Curie-Weiss temperature, by material and method

Ni3(SeO3)3·H2O (P-1)
- calculated, r2SCAN+U: -44 K
- experiment: -85 K (from a fit above 100 K, by magnetic susceptibility)

KCrS2 (R-3m)
- calculated, DFT (r2SCAN): 221 K
- experiment: 116 K
- experiment: 112 K

LiFeW2O8 (C2/c)
- calculated, r2SCAN+U: -49 K
- experiment: -69.5 K (from the magnetic susceptibility, on a polycrystal)

CdCl2-type MnCl2
- calculated, r2SCAN+U+rVV10 fit to orders: 9 K
- calculated, r2SCAN+U+rVV10: 9.3 K
- experiment: -3.3 K (by magnetisation measurements)